First-principles data

SrTiO3 [Amm2] was studied in PBEsol+U (remark: doubtful), where its volume equals 12.0 Å³ per atom. As measured, SrTiO3 (Pm-3m) has a volume of 11.91 Å³/atom (diffraction).